Calculated properties

- CuMoTiV in F-43m: DFT-HSE06 mean density of states in a window of roughly ±0.2 eV centred on EF 0.856 states/eV per atom, average electron speed at the Fermi level 3.322 10⁵ m/s
- L12 Ni3Fe in Pm-3m, -2% uniaxial strain along [110]: PBEsol+SOC mean density of states in a window of roughly ±0.2 eV centred on EF 0.788 states/eV per atom, max. atomic spin moment ms 2.843 μ_B, maximum absolute site-resolved orbital moment m_orb 0.056 μ_B; vs experiment: unstrained Ni3Fe (Pm-3m): ordered moment 2.97 μB (for Fe, neutron diffraction)
- PbPd5 in R32: PBEsol+SOC mean density of states in a window of roughly ±0.2 eV centred on EF 0.705 states/eV per atom
- PPt3Y in P4mm, -2% biaxial strain in the (001) plane: HSEsol mean density of states in a window of roughly ±0.2 eV centred on EF 0.282 states/eV per atom, E_strain 14.34 meV atom⁻¹, mean in-plane stress (negative in compression) -7.037 GPa
- AuBaInZn in R3m: DFT (LDA) mean density of states in a window of roughly ±0.2 eV centred on EF 0.760 states/eV per atom, average electron speed at the Fermi level 3.905 10⁵ m/s
- Ca4CuZn in P4/mmm: SG4 mean density of states in a window of roughly ±0.2 eV centred on EF 0.953 states/eV per atom
- B4PtTa3 in Pmmm: vdW-DF-cx mean density of states in a window of roughly ±0.2 eV centred on EF 0.398 states/eV per atom
- ZrCoNiSi2 in I-4m2, +2% uniaxial strain along [001]: HISS mean density of states in a window of roughly ±0.2 eV centred on EF 0.223 states/eV per atom, DOS spin polarization near EF 14.93 %, max. atomic spin moment ms 1.631 μ_B, E_strain 3.571 meV atom⁻¹, σ (uniaxial, tension positive) 4.270 GPa
- Rh2TaZn in I4/mmm: r2SCAN+D3(BJ)+SOC mean density of states in a window of roughly ±0.2 eV centred on EF 0.295 states/eV per atom, average electron speed at the Fermi level 6.605 10⁵ m/s
- SSc2 in P-3m1, +3.6% uniaxial strain along [1-100]: DFT-HSE06 mean density of states in a window of roughly ±0.2 eV centred on EF 0.798 states/eV per atom, average electron speed at the Fermi level 2.872 10⁵ m/s, E_strain 7.391 meV atom⁻¹, σ (uniaxial, tension positive) 3.877 GPa
- NiRuZnZr in Pmmm: DFT-HSE06 mean density of states in a window of roughly ±0.2 eV centred on EF 0.185 states/eV per atom, average electron speed at the Fermi level 5.232 10⁵ m/s
- Br6MoNa2 in R-3, -4.5% uniaxial strain along [11-20]: PBEsol+SOC mean density of states in a window of roughly ±0.2 eV centred on EF 0.584 states/eV per atom, max. atomic spin moment ms 1.685 μ_B, maximum absolute site-resolved orbital moment m_orb 0.151 μ_B
- In2PSb in C2/m: DFT-HSE06 mean density of states in a window of roughly ±0.2 eV centred on EF 0.373 states/eV per atom, average electron speed at the Fermi level 9.439 10⁵ m/s
- PdTi5 in P4/mmm: DFT (LDA) mean density of states in a window of roughly ±0.2 eV centred on EF 1.259 states/eV per atom
- BiNY2 in P4/nmm: DFT-r2SCAN mean density of states in a window of roughly ±0.2 eV centred on EF 0.069 states/eV per atom
- AlBaGa2Zn2 in P-3m1: DFT-HSE06 (remark: doubtful) mean density of states in a window of roughly ±0.2 eV centred on EF 0.417 states/eV per atom